DFT results

formula, symmetry, system, experiment, method, remark, result
rhombohedral Co1 Fe1 Ge1 Ru1, R3m, -, "Co1 Fe1 Ge1 Ru1 (F-43m): saturation moment per atom 1.25 μB (5 K, isothermal magnetisation)", r2SCAN, -, net moment 1.25 μB per atom
trigonal Ca1 O8 Zn7, P3m1, -, -, vdW-DF-cx, -, hole mass (harmonic mean over directions) 0.639 m_e
orthorhombic Br1 Cl3 Fr3 K1, Amm2, -, -, HSE06, -, energy of formation -1.96 eV per atom
orthorhombic Au1 Sn2 Sr1, Cmcm, -1% uniaxial strain parallel to [100], -, r2SCAN, -, "density of states within about 0.2 eV of the Fermi level 0.317 states/eV per atom; energy relative to the unstrained cell 0.436 meV/atom; uniaxial stress, positive in tension -0.419 GPa"
PbMg2Cl6, P-31m, +1.12% shear strain between [1-100] and [11-20], -, WC, -, calculated band gap 4.08 eV
wurtzstannite copper cadmium germanium sulfide, -, ε_biax = -1% in the (010) plane, "Cu2CdGeS4 (Pmn21): a = 7.692, b = 6.555, c = 6.299 Å (diffraction, on the paper's own axes); unstrained Cu2CdGeS4 (orthorhombic, Pmn21): density 4.6067 g/cm³ (from X-ray cell)", HSE06, -, lattice constant a 7.659 Å; lattice constant b 6.645 Å; lattice constant c 6.253 Å; density 4.596 g/cm³; mean distance to the nearest neighbour 2.283 Å; shortest distance from S to its first shell of neighbours 2.223 Å
monoclinic Ba2 Bi1 O6 Ta1, C2/m, ε_biax = -3% in the (010) plane, "Ba2 Bi1 O6 Ta1 (R-3): band gap 3.2 eV (film, 40 nm, optical absorption)", HSE06, -, "calculated smallest direct gap 3.503 eV; hole mass (harmonic mean over directions) 0.381 m_e; mean in-plane stress, positive in tension -8.585 GPa"
orthorhombic Ge2 Lu2 Zn1, Immm, -, -, optPBE-vdW, -, calculated band gap 0.00 eV
rhombohedral C3 W4, R-3m, -, -, r2SCAN, -, volume 11.3 Å³ per atom
cubic Cd1 Ni4 Y1, F-43m, ε_biax = +0.5% in the (001) plane, -, PBEsol, -, "density of states within about 0.2 eV of the Fermi level 0.754 states/eV per atom; energy relative to the unstrained cell 0.422 meV/atom; mean in-plane stress, positive in tension 1.135 GPa"
monoclinic Ag2 Hf1 Se3, C2/m, -, -, HSE06, -, mean distance from the Ag site to its 7 nearest neighbours 2.893 Å
CuAl2-type dichromium boride, -, +2% uniaxial strain parallel to [001], -, r2SCAN, doubtful: two programs disagree under PBEsol, extinction coefficient at 589 nm 3.834